At the GGA-PBEsol level, KMgP (P4/nmm) (-3% biaxial strain in the (110) plane) shows a static dielectric constant of 10.7.

At the PBE+U level, monoclinic Al₃MnCr₂O₉ (P2₁) shows an E_form of -2.58 eV atom⁻¹.

At the RPBE level, cubic ordered Mg₀.₇₅Cd₀.₂₅ (Pm-3m) (+2.4% strain applied along the [001] axis) shows a lowest Γ-point phonon frequency excluding acoustic modes (imaginary reported as negative) of 106.9 cm-1.

At the GGA-PBEsol level, trigonal ordered In₀.₇₅Sc₀.₂₅N (P3m1) shows an electron effective mass of 0.11 mₑ.

At the GGA-PBEsol level, CuAu-I-type MnPt (+3% strain applied along the [001] axis) (remark: doubtful: the run may have ended in a false, metastable or unconverged electronic or spin state) shows a volume per atom of 14.0 Å³/atom. In experiments on unstrained MnPt (P4/mmm), the volume is 13.79 Å³/atom (diffraction).

According to PET-OMat-S (machine-learned potential), an atomically thin sheet of CdF₂ (uniaxial strain ε_xx = +1.6%, x ∥ shortest lattice vector) (remark: without LO-TO splitting) has an ω_max(Γ) of 292 cm-1.

According to PET-MAD-S 1.6 (machine-learned potential), MoSi2-type Hf2Cu (I4/mmm) (+2.4% uniaxial strain along [001], other dimensions held) (remark: without LO-TO splitting) has an ω_max(Γ) of 148 cm-1.

According to SCAN, hexagonal PbMg₃ (P6₃/mmc) has a DOS within ~0.2 eV of E_F of 0.408 states/eV per atom.

According to SevenNet-l3i5 (machine-learned potential), orthorhombic Bi₂ZnSr₂ (Ibam) (+2.4% strain along the [001] axis, no transverse cell relaxation) has a strain-induced change in total energy of 2.582 meV per atom and a uniaxial stress σ (positive in tension) of 0.942 GPa.

According to GGA-PBEsol, wurtzite HgTe (remark: without LO-TO splitting) has an ω_max(Γ) of 136 cm-1. In the lab, HgTe (zinc blende, F-43m) shows a highest zone-centre phonon of 116 cm⁻¹ (film, 1.5 K, resonant Raman scattering).

According to SevenNet-l3i5 (machine-learned potential), tetragonal AlPtWTi (P4mm) has an elastic stiffness constant C44 of 91.28 GPa, a Poisson's ratio (Hill) of 0.359, a longitudinal sound velocity v_l (polycrystalline) of 4.793 km/s, an isotropic aggregate V_S of 2.245 km/s and a θ_D from the mean sound velocity of 302.2 K.

At the GGA-PBEsol level, B20 CoSi (-3% (001) biaxial strain) shows a volume per atom of 10.2 Å³/atom.

At the GGA-PBEsol level, trigonal ordered Cd₀.₅Zn₀.₅O (P3m1) shows a unit cell dimension a of 3.379 angstrom, a c-axis lattice parameter of 5.637 angstrom, a crystallographic density D_x of 6.249 g/cm³, an average distance from each atom to its closest neighbor of 2.018 angstrom, a shortest O–neighbor distance in the first coordination shell of 1.939 angstrom and a distance from O to its farthest first-shell neighbor of 2.197 angstrom.

According to Stillinger-Weber (force field), Hg3Zn5Se8 (P3m1) has a K_0 of 61 GPa.

At the PBE+D3 level, cubic Li₃As (Fm-3m) shows a lowest Γ-point phonon frequency excluding acoustic modes (imaginary reported as negative) of 206.3 cm-1.

According to HSE06@PBE, ice VIII (H₂O) has a calculated energy gap of 7.28 eV. Measurements on H2O (ice, P63/mmc) find an optical gap of 7.4 eV (ultraviolet absorption edge).